Simulation summary

1. tetragonal Ga8Sn (space group I4/mmm): SevenNet-0 (machine-learned potential) volume 20.2 Å³ per atom
2. MgPdAu6 (space group Fmmm), (110) surface, 11.7 Å film: HSE06 hybrid DFT (remark: doubtful: it includes the strain energy of another functional's geometry) surface energy 0.91 J/m²
3. cubic ordered Sr0.25Ca0.75Se (space group Pm-3m): r2SCAN meta-GGA volume 27.5 Å³ per atom
4. trigonal Au4In3Sb3 (space group P3m1), neutral Vac_Au center (site 1 of 4), 30-atom cell, from the pure elements: r2SCAN meta-GGA formation energy 0.52 eV
5. (100) tetragonal KAgSe surface (space group P4/nmm), 4.4 Å film: r2SCAN meta-GGA ionization energy 2.61 eV
6. orthorhombic RuN2 (space group Pnnm), Mo_Ru center, 1 in 8: DFT (PBEsol) substitution energy -0.65 eV
7. monoclinic Sc2Hf2N3 (space group C2/m): HISS density of states within about 0.2 eV of the Fermi level 0.225 states/eV per atom
8. Mg2Au3Ag4 (space group C2/m), (100) surface, 8.7 Å film: r2SCAN+SOC density of states within about 0.2 eV of the Fermi level 0.297 states/eV per atom
9. monoclinic SnTeO5 (space group C2/c): HSE06 hybrid DFT volume 15.9 Å³ per atom
10. Sb4Te3 (space group C2/m): sX-LDA calculated gap between filled and empty levels 0.000 eV
11. (10-10) hexagonal CaSb surface (space group P63/mmc), 16.4 Å film: MS-PBEl (remark: doubtful) work function 2.80 eV
12. trigonal TaSn3S2Se6 (space group P3m1), neutral S_Se center (site 5 of 6), 36-atom cell, from the pure elements: r2SCAN meta-GGA (remark: doubtful: it includes the strain energy of another functional's geometry) formation energy -0.22 eV
13. tetragonal TiPtNiZn (space group I-4m2), neutral Vac_Zn center, 32-atom cell, from the pure elements: BEEF-vdW (remark: doubtful: it includes the strain energy of another functional's geometry) formation energy 1.02 eV
14. Al2Se3, (110) film, about 7 Å thick, with Te for the outermost Se: mBEEF ionization energy 6.17 eV
15. Zr5AlSn3 (space group P63/mcm), neutral Sn interstitial, 36-atom cell, from the pure elements: SG4 (remark: doubtful: it includes the strain energy of another functional's geometry) formation energy 3.04 eV
16. Al2GeSiO7 (space group Cc), neutral Ge-on-Si antisite, 44-atom cell: MS-B86bl calculated widest gap near the Fermi level 4.746 eV, calculated gap between filled and empty levels 4.746 eV
17. SrNb5O8 (space group P4/m), neutral O vacancy (site 2 of 2), 28-atom cell, from the pure elements: SevenNet-0 (machine-learned potential) formation energy 4.97 eV
18. wadsleyite (Mg2SiO4): HSE06 hybrid DFT formation energy -2.93 eV per atom; vs measured: formation enthalpy = -2147 kJ/mol (powder, 298 K, drop-solution calorimetry)
19. hexagonal Zr3Co2Cu3 (space group P-62m): EAM (force field) (remark: doubtful: it relaxed to a cell whose proportions differ from the given one's by over 8%) shear modulus (Hill average) 43.18 GPa, Young's modulus (Hill average) 117.2 GPa, elastic constant C11 177.5 GPa, elastic constant C12 92.92 GPa, elastic constant C13 133.6 GPa, elastic constant C33 165.9 GPa
20. (110) tetragonal Ti5CN4 surface (space group I4/mmm), 8.4 Å film: r2SCAN+rVV10 work function 3.00 eV
21. monoclinic Fe3RuP4 (space group C2): PET-OMat-S (machine-learned potential) transverse speed of sound in a polycrystal 2.879 km/s, elastic Debye temperature 419.6 K
22. (11-20) rhombohedral LiN3 surface (space group R-3m), 6.5 Å film: sX-LDA electron affinity 2.07 eV
23. monoclinic ordered HfSSe0.6Te0.4 (space group Cm), neutral Se_Te center (site 1 of 2), 30-atom cell: rVV10 density of states within about 0.4 eV of the Fermi level 0.122 states/eV per atom
24. orthorhombic WAlO4 (space group Cmmm): MN12-L density of states within about 0.4 eV of the Fermi level 0.178 states/eV per atom
25. Zr2S3Se (space group Pmn21): PET-MAD-S 1.6+D3(BJ) (machine-learned potential) shear modulus (Hill average) 20.12 GPa, Young's modulus (Hill average) 50.70 GPa, Poisson's ratio (Hill average) 0.260
26. (010) monoclinic Sc6PAs5 surface (space group C2/m), 5.7 Å film: DFT (PBEsol) calculated band gap 0.00 eV
27. MoVSeTe3 (space group C2/m), sheet, 4 layers: DFT-LDA work function 5.09 eV
28. tetragonal AgInTe2 (space group P-4m2), neutral Vac_Ag center, 32-atom cell, from the pure elements: r2SCAN meta-GGA formation energy 0.58 eV
29. monoclinic Y2Cr2CSi2 (space group C2/m): r2SCAN meta-GGA lattice constant a 10.54 Å, lattice constant b 3.724 Å, lattice constant c 6.974 Å, density 5.222 g/cm³, mean distance to the nearest neighbour 2.230 Å, β of the conventional cell 125.6 °
30. (10-11) rhombohedral RuIr2Co2 surface (space group R-3m), 9.1 Å film: DFT (PBEsol) magnetic moment 0.60 μB per atom
31. PtPd2Te6 (space group P-3m1), I substituting for Te (site 2 of 3), 1 in 24: r2SCAN+SOC density of states within about 0.4 eV of the Fermi level 0.458 states/eV per atom
32. cubic PdSn2 (space group Fm-3m): PET-MAD-S 1.6 (machine-learned potential) shear modulus (Hill average) 21.03 GPa, Young's modulus (Hill average) 57.99 GPa, elastic constant C11 120.8 GPa, elastic constant C12 58.87 GPa, elastic constant C44 16.15 GPa, Poisson's ratio (Hill average) 0.379